| Formula | Symmetry | System | Theory | Remark | Result | measured |
|---|---|---|---|---|---|---|
| Cs$_3$CuCl$_5$ | P-1, triclinic | - | r2SCAN+rVV10 | - | V/N 30.6 Å3/atom | - |
| ordered MnSe$_{0.4}$S$_{0.6}$ | C2, monoclinic | - | r2SCAN+rVV10 | - | max. atomic moment 4.12 μ_B; J$_s$ 0.00 T; energy change from FM to the most stable non-FM ordering -182 meV per magnetic atom | - |
| Cs$_2$Ag$_2$CrS$_4$ | Ibam, orthorhombic | - | r2SCAN+rVV10 | - | enthalpy of formation -0.87 eV/atom | - |
| Y$_2$Ir$_2$In | P4/mbm, tetragonal | - | DFT-PBE | - | computed bandgap energy 0.00 eV | - |
| BaTiO$_3$ | Cmc2$_1$, orthorhombic | compare: structure | RPBE | - | V$_0$ (RPBE) 16.93 Å3/atom; formation energy computed using the RPBE functional -2.914 eV/atom | BaTiO3 (P4mm): formation enthalpy -1659.8 kJ/mol (298 K); BaTiO3 (R3m): volume 12.84 Å³/atom (diffraction) |
| U$_2$O$_2$Te | I4/mmm, tetragonal | - | DFT-r2SCAN | - | computed smallest valence-to-conduction band separation at the same k-point 0.42 eV | - |
| matlockite-type DyOCl | - | - | DFT-PBE | 4f moments left out | net magnetization 0.00 μB/atom | saturation moment per atom 3.067 μB (tetragonal PbFCl-type, single crystal, in a saturating field, along a, 2 K, magnetometry) |
| 1T-Sc2CCl2 | P-3m1 | - | QSGW with the vertex | - | fundamental gap from vertex-corrected quasiparticle self-consistent GW 2.07 eV; minimum direct band gap from QSGW with vertex corrections 2.37 eV | - |
| Na$_3$LaP$_2$ | P-3m1, trigonal | - | DFT-r2SCAN | - | V/N 22.4 Å3/atom | - |
| CaLa3C | R-3m | - | r2SCAN+rVV10 | - | V/N 32.2 Å3/atom | - |
| TlNbCl$_3$ | P-6, hexagonal | - | r2SCAN+U | - | mass per unit volume 5.20 g/cm^3; signed distance to the hull of all other phases (positive above) 151 meV/atom | - |
| Hf$_8$B$_2$As$_2$Te$_5$ | R-3m, rhombohedral | - | r2SCAN+rVV10 | - | net magnetization 0.00 μB/atom | - |
| Cs$_2$PbF$_6$ | Fm-3m, cubic | - | HSEsol | - | net magnetization 0.00 μB/atom | - |
| BaInGa | P6$_3$/mmc, hexagonal | - | DFT-r2SCAN | - | bulk modulus B$_0$ 37 GPa | - |
| CrO2 | C2/m | element: Li | the filling of voids (a learned potential's choice of filling) | - | incorporated Li content x (atoms/f.u.) 0.2 | - |
| TiVCSe | Pnma, orthorhombic | - | DFT-PBE | - | V/N 12.9 Å3/atom | - |
| Ga(NH$_3$)H$_3$ | Pmn2$_1$, orthorhombic | - | DFT-r2SCAN | - | V/N 11.3 Å3/atom | - |
| Mg2VNi3Sb3 | Imm2 | - | DFT-r2SCAN | - | enthalpy of formation -0.43 eV/atom | - |
| N2S4O4 | P1 | - | PBE+D3 | - | mass per unit volume 2.13 g/cm^3 | - |
| U2CoOs | P213 | - | DFT-r2SCAN | - | net magnetization 0.00 μB/atom | - |
| TlInBr$_2$ | Pmmn, orthorhombic | - | DFT-r2SCAN | - | electronic part of the relative permittivity at the r²SCAN level 6.17 | - |
| Sr$_2$Al$_2$O$_5$ | Ima2, orthorhombic | - | DFT-HSE06 | - | computed bandgap energy 4.58 eV | - |
| Rb2MgVF6 | Pmma | - | DFT-r2SCAN | - | max. atomic moment 2.14 μ_B; J$_s$ 0.00 T; energy change from FM to the most stable non-FM ordering -254 meV per magnetic atom | - |
| Cs$_2$P$_2$S$_6$ | Immm, orthorhombic | - | r2SCAN+rVV10 | - | V/N 29.4 Å3/atom | - |